Computed values

Task: estimate the r2SCAN result for N_O (2-fold site) in MnSeO4 in Pnma (doped with 6.25% nitrogen) (remark: not the ground state; doubtful).
Answer: computed largest energy gap near the Fermi level 0.756 eV

Task: estimate the r2SCAN0 result for InAlPSb in Cm.
Answer: computed largest energy gap near the Fermi level 1.517 eV and computed energy gap between occupied and unoccupied states 1.517 eV

Task: estimate the r2SCAN result for Ru substituting for Cd in chalcopyrite CdGeAs2 in I-42d (1 in 10).
Answer: computed largest energy gap near the Fermi level 0.310 eV and computed energy gap between occupied and unoccupied states 0.000 eV
In experiments on undoped CdGeAs2 (I-42d), the band gap is 0.53 eV.

Task: estimate the mBEEF result for Au substituting for Cu in Cu2ZnSiS4 in Pmn21 (25% Au).
Answer: computed largest energy gap near the Fermi level 1.946 eV and computed energy gap between occupied and unoccupied states 1.946 eV
Measurements on undoped Cu2ZnSiS4 (wurtz-stannite, Pmn21) find a band gap of 2.97 eV (300 K, indirect).

Task: estimate the HSE06 result for In2Ga3BAs6 in Pmm2.
Answer: computed largest energy gap near the Fermi level 0.748 eV and computed energy gap between occupied and unoccupied states 0.748 eV

Q: What does HSE06 give for Ga3AlPSb3 in Amm2?
A: The computed largest energy gap near the Fermi level is 0.693 eV and the computed energy gap between occupied and unoccupied states is 0.693 eV.

Q: What does DD-r2SCANH give for MgSiO3 post-perovskite in Cmcm?
A: The computed largest energy gap near the Fermi level is 9.000 eV and the computed energy gap between occupied and unoccupied states is 9.000 eV.
When MgSiO3 (enstatite, Pbca) is measured, the band gap is 8.8 eV (300 K, normal-incidence specular reflectance).

Task: estimate the HSE06 result for P_Cu (q = 0) (site 2 of 2) in MgCu2P2O8 in P1 (supercell of 26 atoms) (remark: doubtful).
Answer: computed largest energy gap near the Fermi level 2.799 eV

Task: estimate the SCAN0 result for Te_S in ordered AgAlS0.5Se1.5 in C2 (site fraction 1/4).
Answer: computed largest energy gap near the Fermi level 3.197 eV and computed energy gap between occupied and unoccupied states 3.197 eV

Q: What does PBEsol give for Bi_Ge (4-fold site) in Ge3N4 in I4_1/amd (site fraction 1/12) (remark: doubtful)?
A: The computed largest energy gap near the Fermi level is 0.345 eV.

Q: What does HSE06 give for CaZnPH in P6_3mc?
A: The computed largest energy gap near the Fermi level is 1.642 eV and the computed energy gap between occupied and unoccupied states is 1.642 eV.

Task: estimate the HSE06 result for YC3O6H3 in R3m.
Answer: computed largest energy gap near the Fermi level 5.906 eV and computed energy gap between occupied and unoccupied states 5.906 eV